Calculated properties

formula  space group  system  method  atomic volume [Å³/atom]  experimental value
La5Mg4Y3  I4/mmm, #139  -  DFT-HSE06  32.2  -
Ti3Zn2Al  P4/mmm  -  DFT-PBEsol  15.1  -
Pb4S4SeSn  R-3m, #166  +2% biaxial strain in the (0001) plane  HISS  27.0  -
N4V3Zr  I4/mmm, #139  -  DFT-r2SCAN  9.6  -
Ca4Ga3LiN6  Im-3m, #229  -  DFT-PBEsol  15.6  -
GeSi2  P-3m1  -1.5% biaxial strain in the (0001) plane  GFN1-xTB (tight binding)  22.3  -
C4GeHf2Ti  P3m1, #156  -  optB88-vdW  14.3  -
MoPdTa2  P4/mmm, #123  -  PET-MAD-S 1.6 (machine-learned potential)  16.6  -
AsK2Na  F-43m, #216  -  DFT (LDA)  26.3  -
AgBiTe2  R-3m, #166  -  DFT-r2SCAN  29.6  AgBiTe2 (P-3m1): volume = 29.89 Å³/atom (diffraction)
Al2Co6Y3Zr  R3m, #160  -  r2SCAN+rVV10  15.2  -
AgCa2Cl6Li  R3, #146  -  r2SCAN+D4  24.2  -
SrTl  Pm-3m, #221  -  PET-OMAD-S (machine-learned potential)  32.7  volume = 32.58 Å³/atom (diffraction)
NaTlSSe  I212121  -  PET-OMAD-S (machine-learned potential)  29.5  -
GeLiPdY  F-43m, #216  -  DFT-r2SCAN  17.1  -
α-Mg  -  -1.2% uniaxial strain along [11-20]  r2SCAN+D3(BJ)  21.7  unstrained Mg (P63/mmc): volume = 23.79 Å³/atom (diffraction)